Task: estimate the GGA-PBEsol result for ordered Cd₀.₄Zn₀.₆S₀.₆Se₀.₄ in R3m, no. 160 (+1.6% uniaxial strain along [0001]).
Answer: cell length a 3.975 Å, lattice parameter c 50.05 Å, crystallographic density D_x 4.910 g/cm^3, average nearest-neighbor distance 2.399 Å, minimum first-shell coordination distance d_min of Zn 2.321 Å and largest Zn–ligand distance in the first coordination shell 2.455 Å

Q: What does r²SCAN+D3(BJ) give for ordered Hf₀.₅Zr₀.₅S₀.₅Te₀.₅Se in Pm, no. 6 (-2.25% biaxial strain in the (100) plane)?
A: The cell length a is 6.429 Å, the cell parameter along the b axis is 3.701 Å, the lattice parameter c is 6.413 Å, the crystallographic density D_x is 6.393 g/cm^3, the average nearest-neighbor distance is 2.620 Å and the minimum first-shell coordination distance d_min of Te is 2.872 Å.

Q: What does r²SCAN give for Mo₂O₆TiV in R3, no. 146 (remark: doubtful: the run may have ended in a false, metastable or unconverged electronic or spin state)?
A: The cell length a is 4.900 Å, the lattice parameter c is 15.14 Å, the crystallographic density D_x is 6.119 g/cm^3 and the average nearest-neighbor distance is 2.001 Å.

Task: estimate the HSE result for As₇Ga₆In in R3m, no. 160 (-2.4% biaxial strain in the (0001) plane).
Answer: cell length a 3.957 Å, lattice parameter c 70.42 Å, crystallographic density D_x 5.517 g/cm^3, average nearest-neighbor distance 2.442 Å, minimum first-shell coordination distance d_min of As 2.433 Å and largest As–ligand distance in the first coordination shell 2.625 Å

Task: estimate the r²SCAN result for Ni₂Pd₇SbSn₂ in P3̄m1, no. 164 (at 4 GPa).
Answer: cell length a 4.403 Å, lattice parameter c 10.83 Å, crystallographic density D_x 11.15 g/cm^3, average nearest-neighbor distance 2.665 Å, minimum first-shell coordination distance d_min of Sn 2.680 Å and largest Sn–ligand distance in the first coordination shell 3.166 Å

Q: What does GGA-PBEsol give for Co₂NiW in I4/mmm, no. 139 (at 5 GPa)?
A: The cell length a is 4.089 Å, the lattice parameter c is 5.378 Å, the crystallographic density D_x is 13.31 g/cm^3, the average nearest-neighbor distance is 2.447 Å and the average of the 14 shortest interatomic distances from the Ni site is 2.608 Å.

Task: estimate the r²SCAN result for NiO₄W in P2/c, no. 13 (-2% biaxial strain in the (010) plane).
Answer: cell length a 4.494 Å, cell parameter along the b axis 5.773 Å, lattice parameter c 4.821 Å, crystallographic density D_x 8.138 g/cm^3, average nearest-neighbor distance 1.869 Å and minimum first-shell coordination distance d_min of O 1.807 Å
Experiment gives NiO4W (monoclinic wolframite, P2/c) a = 4.599, c = 4.907 Å (diffraction, on the paper's own axes).

Task: estimate the GGA-PBEsol result for KNaTa2O6 in Amm2 (at 5 GPa).
Answer: cell length a 7.876 Å, cell parameter along the b axis 5.571 Å, lattice parameter c 5.571 Å, crystallographic density D_x 7.064 g/cm^3, average nearest-neighbor distance 2.126 Å and minimum first-shell coordination distance d_min of O 1.953 Å

Task: estimate the HSE result for Rb2AgBr7 in I4/mmm.
Answer: cell length a 8.099 Å, lattice parameter c 11.41 Å, crystallographic density D_x 3.718 g/cm^3 and average nearest-neighbor distance 2.801 Å

Task: estimate the r²SCAN+D3(BJ) result for S₄Se₂Ta₂W in P6̄m2, no. 187 (-3% biaxial strain in the (0001) plane).
Answer: cell length a 3.215 Å, lattice parameter c 19.34 Å, crystallographic density D_x 7.978 g/cm^3, average nearest-neighbor distance 2.466 Å, minimum first-shell coordination distance d_min of Ta 2.440 Å and largest Ta–ligand distance in the first coordination shell 2.443 Å

Q: What does r²SCAN give for RuCuAl4 in C2/m (+3% uniaxial strain along [100])?
A: The cell length a is 9.153 Å, the cell parameter along the b axis is 3.135 Å, the lattice parameter c is 6.216 Å, the crystallographic density D_x is 5.413 g/cm^3, the average nearest-neighbor distance is 2.572 Å and the minimum first-shell coordination distance d_min of Cu is 2.563 Å.

Task: estimate the HSE result for O₆ScY₃ in R3̄, no. 148 (at 8 GPa).
Answer: cell length a 9.293 Å, lattice parameter c 10.75 Å, crystallographic density D_x 5.053 g/cm^3, average nearest-neighbor distance 2.117 Å, minimum first-shell coordination distance d_min of Sc 2.072 Å and largest Sc–ligand distance in the first coordination shell 2.108 Å

Task: estimate the r²SCAN result for Zr2HgAl in P4/mmm.
Answer: cell length a 3.056 Å, lattice parameter c 8.613 Å, crystallographic density D_x 8.463 g/cm^3, average nearest-neighbor distance 2.985 Å and shortest interatomic distance involving Hg 3.056 Å

Task: estimate the r²SCAN result for AgCa₂Cu₃Ni₆ in Imm2, no. 44 (-0.75% uniaxial strain along [001]).
Answer: cell length a 4.969 Å, cell parameter along the b axis 8.104 Å, lattice parameter c 8.524 Å, crystallographic density D_x 7.070 g/cm^3, average nearest-neighbor distance 2.498 Å and minimum first-shell coordination distance d_min of Ca 2.809 Å

Task: estimate the r²SCAN result for Ag₂Al₉Cu₄ in C2/m, no. 12 (-0.75% uniaxial strain along [010]).
Answer: cell length a 4.730 Å, cell parameter along the b axis 13.28 Å, lattice parameter c 7.014 Å, crystallographic density D_x 5.385 g/cm^3, average nearest-neighbor distance 2.603 Å and minimum first-shell coordination distance d_min of Cu 2.578 Å

Task: estimate the GGA-PBEsol result for MnFe8Co3Ni4 in P4mm (remark: doubtful).
Answer: cell length a 2.460 Å, lattice parameter c 28.15 Å, crystallographic density D_x 8.902 g/cm^3 and average nearest-neighbor distance 2.457 Å

Task: estimate the r²SCAN result for Ga₂O₆Ti₇ in C2/m, no. 12.
Answer: cell length a 17.25 Å, cell parameter along the b axis 2.962 Å, lattice parameter c 7.216 Å, crystallographic density D_x 5.343 g/cm^3, average nearest-neighbor distance 2.071 Å and β angle of the conventional unit cell 105.8 degrees

Task: estimate the HSE result for MgAl2O4 spinel in Fd-3m.
Answer: cell length a 8.079 Å, crystallographic density D_x 3.584 g/cm^3, average nearest-neighbor distance 1.919 Å, minimum first-shell coordination distance d_min of Al 1.916 Å and largest Al–ligand distance in the first coordination shell 1.916 Å
When it is measured, a = 8.08 Å (spinel, 299 K, X-ray diffraction) and the density is 3.55 g/cm³ (spinel, given as specific gravity).

Task: estimate the r²SCAN result for In₅LiS₄Se₄ in P4̄2m, no. 111 (+1% uniaxial strain along [110]).
Answer: cell length a 5.729 Å, lattice parameter c 11.53 Å, crystallographic density D_x 4.498 g/cm^3, average nearest-neighbor distance 2.502 Å, minimum first-shell coordination distance d_min of Li 2.441 Å and largest Li–ligand distance in the first coordination shell 2.445 Å

Q: What does r²SCAN+rVV10 give for OS₂Se₃Sn₄Te₂ in Pm, no. 6 (+1.6% biaxial strain in the (001) plane)?
A: The cell length a is 6.573 Å, the cell parameter along the b axis is 3.839 Å, the lattice parameter c is 12.34 Å, the crystallographic density D_x is 5.584 g/cm^3, the average nearest-neighbor distance is 2.583 Å and the minimum first-shell coordination distance d_min of S is 2.605 Å.

Q: What does r²SCAN give for Sn₂Ta in Fddd, no. 70?
A: The cell length a is 5.680 Å, the cell parameter along the b axis is 9.809 Å, the lattice parameter c is 19.26 Å, the crystallographic density D_x is 10.36 g/cm^3, the average nearest-neighbor distance is 2.882 Å and the shortest interatomic distance involving Sn is 2.869 Å.
Experimentally, Sn2Ta (Fddd) has a = 5.628, b = 9.801, c = 19.177 Å (diffraction, on the paper's own axes).

Task: estimate the r²SCAN+rVV10 result for Ti2ZrMoSe8 in C2/m (-1.5% biaxial strain in the (100) plane).
Answer: cell length a 12.43 Å, cell parameter along the b axis 7.053 Å, lattice parameter c 6.107 Å, crystallographic density D_x 5.672 g/cm^3, average nearest-neighbor distance 2.558 Å and minimum first-shell coordination distance d_min of Se 2.530 Å

Q: What does r²SCAN give for Cu3Sn in P63/mmc?
A: The cell length a is 5.542 Å, the lattice parameter c is 4.241 Å, the crystallographic density D_x is 9.105 g/cm^3, the average nearest-neighbor distance is 2.612 Å, the minimum first-shell coordination distance d_min of Cu is 2.574 Å and the largest Cu–ligand distance in the first coordination shell is 2.969 Å.
Experimentally, Cu3Sn (phase not stated) has a density of 8.9 g/cm³ (298 K).

Q: What does r²SCAN give for Ag₅TaZn₄ in P4/mmm, no. 123?
A: The cell length a is 2.876 Å, the lattice parameter c is 19.21 Å, the crystallographic density D_x is 10.26 g/cm^3 and the average nearest-neighbor distance is 2.767 Å.